DFT results

1. Tl3(SO4)F (P-43m): DFT-r2SCAN thallium 6s occupation number per atom 1.8, thallium 6s band centre (filled states only, valence band top at zero) -2.94 eV, thallium 6p occupation number per atom 0.5, thallium 6p band centre (filled states only, valence band top at zero) -3.77 eV, sulfur 3p occupation number per atom 1.2, sulfur 3p band centre (filled states only, valence band top at zero) -6.47 eV
2. monoclinic InNa3O8P2 (P2_1/c, #14): DFT-r2SCAN cell volume per atom 11.8 A^3/atom [experiment: volume = 11.91 Å³/atom (293 K, diffraction)]
3. tetragonal Ag3Au4Mg (I4/mmm, #139): DFT-r2SCAN optical reflectivity R at 450 nm 62 %, optical reflectivity R at 550 nm 76 %, optical reflectivity R at 633 nm 85 %, optical reflectivity R at 650 nm 86 %
4. orthorhombic Cs2InP2Rb (Ibam, #72): r2SCAN+rVV10 phosphorus electric field gradient (V_zz) -6.65 ×10²¹ V/m², quadrupole asymmetry parameter for phosphorus 0.11
5. NbFe2Ni9 (P4/mmm): DFT-r2SCAN ΔE_f -0.15 eV atom⁻¹
6. orthorhombic Au3BaSr (Cmcm, #63): DFT-r2SCAN bulk elastic modulus 47 GPa
7. monoclinic Ag2Ca6NS (P2_1/c, #14): r2SCAN+rVV10 silver electric field gradient (V_zz) -4.92 ×10²¹ V/m², quadrupole asymmetry parameter for silver 0.43, nitrogen electric field gradient (V_zz) -0.36 ×10²¹ V/m², quadrupole asymmetry parameter for nitrogen 0.36, magnitude of e²qQ/h at the N site 0.178 MHz, highest nuclear quadrupole resonance frequency of nitrogen 0.149 MHz
8. FrSO3F (P21/c): DFT-r2SCAN cell volume per atom 19.8 A^3/atom
9. monoclinic Co2La4Mg3 (P2/m, #10): DFT-r2SCAN ΔE_f -0.05 eV atom⁻¹
10. LaIr2B2N (I4/mmm): DFT-r2SCAN (remark: metallic, and in good metals electrons carry most of the heat) κ_e (Wiedemann–Franz, 300 K) 42 W/(m K), B/G 2.39, longitudinal elastic wave velocity (v_l) 5.57 km s⁻¹, transverse acoustic velocity 2.88 km s⁻¹, average sound speed v_avg 3.23 km s⁻¹, T_D 411 K, theoretical minimum κ_L 1.2 W/(m K)
11. NaTlMnCl4 (P21/m): r2SCAN+U+rVV10 shifted to the HSE06 gap index of refraction for b-polarized light (589 nm) 1.80, n (λ = 589 nm, E at 5° to a) 1.83, n(589 nm) nearly ⊥ ab 1.87
12. triclinic C16H12BrNO5S (P-1, #2): r2SCAN+rVV10 average QTAIM atomic volume of C 10.0 Å3, average QTAIM atomic volume of H 6.3 Å3, average QTAIM atomic volume of O 17.0 Å3, average QTAIM atomic volume of N 11.5 Å3, average QTAIM atomic volume of S 5.7 Å3, average QTAIM atomic volume of Br 34.7 Å3